When monoclinic C12H2AgCl2N4 (space group P2/c, #13) is calculated with r2SCAN+rVV10, the daylight through a 10 nm film is 94 %, the width of hyperbolic range is 0.43 eV and the mean interband ε2 from 800 to 2500 nm is 4.8. We ran r²SCAN on cubic cadmium indium sulfide (space group Fd-3m, #227) and found that its shear modulus is 24.5 GPa, its Young's modulus is 66.1 GPa, its Poisson ratio is 0.35, its density is 4.80 g/cm³, its hydrostatic bulk modulus is 73.5 GPa and its universal anisotropy index is 1.8. In experiments on it, the density is 4.93 g/cm³ (spinel) and the bulk modulus is 78 GPa (powder, high-pressure X-ray diffraction). When monoclinic Rb3Cu2CoF9 (space group C2, #5) is calculated with r2SCAN+U, the net magnetic moment is 0.00 μB per atom. We ran r²SCAN on the Mössbauer signal from 99Ru nuclei in monoclinic Y4RuGa (space group C2/c, #15) and found that its isomer shift against Ru metal (Ru) is 0.18 mm/s, its quadrupole coupling (Ru) is -1.04 mm/s, its field gradient Vzz (Ru) is -13.5 ×10²¹ V/m² and its field gradient's asymmetry (Ru) is 0.66. We ran r²SCAN on Zn3Ga3Al2 (space group P-1) and found that its elastic constant (C24) is 11.1 GPa, its elastic constant (C25) is 1.9 GPa, its elastic constant (C26) is 6.6 GPa, its elastic constant (C34) is 3.3 GPa, its elastic constant (C35) is 12.2 GPa and its elastic constant (C36) is -6.9 GPa. We ran r2SCAN+rVV10 on SrPtBi (space group I41md) and found that its volume is 28.1 Å³ per atom. We ran HSE on monoclinic Rb2KTlF4 (space group P2/m, #10) and found that its theoretical band gap is 5.22 eV. We ran r²SCAN on tetragonal Pt2AgIn2 (space group P4/mbm, #127) and found that its interband ε2 (0.5 eV) is 48, its interband ε2 (0.75 eV) is 27, its interband ε2 (1 eV) is 15, its interband ε2 (1.25 eV) is 12, its interband ε2 (1.5 eV) is 19 and its interband ε2 (2 eV) is 19. When orthorhombic HoNiGe3 (space group Cmmm, #65) is calculated with r²SCAN (remark: metallic, and in good metals electrons carry most of the heat), the electronic thermal conductivity by Wiedemann Franz at 300 K is 25 W/(m K), the bulk over shear modulus is 1.61, the longitudinal sound speed is 4.89 km/s, the transverse sound speed is 2.85 km/s, the mean sound speed is 3.16 km/s, the Debye temperature is 362 K and the minimum lattice thermal conductivity is 0.87 W/(m K). When tetragonal Li2PaPd5 (space group I4/mmm, #139) is calculated with r²SCAN, the reflectance (450 nm) is 51 %, the reflectance (550 nm) is 50 %, the reflectance (633 nm) is 50 % and the reflectance (650 nm) is 51 %. We ran r²SCAN on orthorhombic Ca2Co2Ir3B4 (space group Fmmm, #69) and found that its quadrupole coupling size (Co) is 30.1 MHz, its highest NQR line (Co) is 5.87 MHz, its field gradient Vzz (B) is 0.69 ×10²¹ V/m², its field gradient's asymmetry (B) is 0.55, its quadrupole coupling size (B) is 0.673 MHz and its highest NQR line (B) is 0.353 MHz. We ran r2SCAN+rVV10 on C14H16O3S (space group P-1) and found that its field gradient Vzz (S) is -27.2 ×10²¹ V/m², its field gradient's asymmetry (S) is 0.62, its quadrupole coupling size (S) is 45.6 MHz and its highest NQR line (S) is 24.2 MHz. We ran r²SCAN on monoclinic La6Ir3As (space group P21/m, #11) and found that its nearest neighbours (La–Ir) is 2.78 Å and its nearest neighbours (La–As) is 3.14 Å. We ran r²SCAN on tetragonal ThIrIn5 (space group P4/mmm, #123) and found that its formation energy is -0.45 eV per atom. When tetragonal Sr2Cu3O4I2 (space group I4/mmm, #139) is calculated with r2SCAN+U, the net magnetic moment is 0.09 μB per atom. When NaAgPbBr4 (space group Imma) is calculated with r2SCAN+rVV10, the nearest neighbours (Ag–Br) is 2.63 Å, the nearest neighbours (Na–Br) is 2.91 Å and the nearest neighbours (Pb–Br) is 3.00 Å.